Br3CaPZn2 (Pm) by DFT-PBEsol → formation energy -1.04 eV/atom
PbS (P21/m), at 1.5 GPa by DFT-r2SCAN (remark: doubtful) → mean electronic relative permittivity 9.216, long-wavelength refractive index (mean over directions) 3.036 [lab value: PbS (Fm-3m) at ambient pressure: refractive index 4 (at 1000 nm); PbS (phase not stated) at ambient pressure: electronic permittivity 17.2 (optical frequency)]
MgS3Te2Zn4 (Imm2) by DFT-r2SCAN → volume 23.7 Å³/atom
N6TiZn3Zr2 (P31m) by PET-OMat-S+D3(BJ) (machine-learned potential) → shear modulus (Hill average) 67.72 GPa, Young's modulus (Hill average) 180.8 GPa, highest zone-centre vibration of the computed cell 689.1 cm⁻¹, energy of mixing from ZnZrN2 and ZnTiN2 in the P3m1 structure 6.832 meV/atom, Poisson's ratio (Hill average) 0.335, longitudinal speed of sound in a polycrystal 6.727 km/s
CuLi4 (I4/mmm) by DFT-HSE06 → volume 17.1 Å³/atom
Cs2KRbTe2 (P-4m2) by DFT-PBEsol → shear modulus (Hill average) 4.56 GPa, Young's modulus (Hill average) 12.17 GPa, elastic constant C11 18.09 GPa, elastic constant C12 10.17 GPa, elastic constant C13 8.41 GPa
YSi2 (P6/mmm), +3.6% uniaxial strain along [1-100], other dimensions held by DFT-HSE06 → theoretical band gap 0.00 eV [lab value: unstrained YSi2 (phase not stated): band gap 0 eV (metallic, no gap)]
Ge2Nb2YZr (P4mm) by DFT-r2SCAN → resistivity at 300 K 40.0 μΩ cm
LaAuSe2 (C2/m), -1% biaxial strain in the (001) plane by SevenNet-0 (machine-learned potential) → volume 30.6 Å³/atom
Se4TiZr (P2/m), uniaxial strain ε = -2% along [010] by rVV10 → volume 24.0 Å³/atom [lab value: unstrained Se4TiZr (P2/m): volume 23.13 Å³/atom (diffraction)]
AlAsGaSb (Pmm2), at 3 GPa by DFT-PBEsol (remark: without LO-TO splitting) → highest zone-center phonon 360 cm-1
F8MgZn3 (Immm) by DFT (LDA) (remark: doubtful) → hole mass (harmonic mean over directions) 1.847 m_e
HfMo2Si2Zr (Cm) by PET-MAD-S 1.6 (machine-learned potential) → shear modulus (Hill average) 99.98 GPa, Young's modulus (Hill average) 247.9 GPa, Poisson's ratio (Hill average) 0.240, longitudinal speed of sound in a polycrystal 5.791 km/s, transverse speed of sound in a polycrystal 3.388 km/s, elastic Debye temperature 439.8 K
KTaAs2 (I-42d), +0.8% biaxial strain in the (001) plane by r2SCAN+SOC → energy relative to the unstrained cell 0.446 meV/atom, mean in-plane stress, positive in tension 0.266 GPa
AgSn3Sr2 (Cm) by BEEF-vdW → volume 30.4 Å³/atom
As2CdP2SnSr4 (Pm) by DFT-r2SCAN → formation energy -1.00 eV/atom